First-principles data

At the DFT-PBEsol level, FeCo$_{5}$ (space group P$\bar{6}$m2) shows a lattice constant a of 2.454 Å and a lattice constant c of 12.04 Å.
According to DFT-PBE, AgTiGe (space group P$\bar{6}$2m) has a density of states within about 0.2 eV of the Fermi level of 0.841 states/eV per atom, a spin polarisation near the Fermi level of 16.81 % and a largest spin moment on one atom of 0.429 μB.
According to DFT-PBEsol, rocksalt InN(001) (film thickness 4.7 Å) has a density of states within about 0.2 eV of the Fermi level of 0.094 states/eV per atom.
At the DFT-PBEsol level, neutral Va$_\text{Ge}$ in PdNiGe (space group P4/nmm) (relative to the pure elements, supercell of 24 atoms) shows a formation energy of 2.75 eV.
At the DFT (r2SCAN) level, HgCdSTe(11$\bar{2}$0) (space group P3m1) (film thickness 8.7 Å) shows a mean distance to the nearest neighbour of 2.573 Å, a distance between the film's outermost nuclei of 7.543 Å and a shortest distance between two atoms of 2.477 Å.
According to vdW-DF-cx, PdNi(001) (space group Pmmn) (film thickness 5.4 Å) has a work function of 4.65 eV.
At the SevenNet-l3i5 (machine-learned potential) level, Ge$_\text{Ga}$ (site 2 of 2) in InGa$_{2}$AlAs$_{4}$ (space group P1) (substitution level 1/8) shows a substitution energy of 0.83 eV.
At the bond-order (force field) level, ZnTe (space group F$\bar{4}$3m) shows a volume of 27.4 Å³ per atom. Measurements on ZnTe (F-43m) find a volume of 28.08 Å³/atom (diffraction).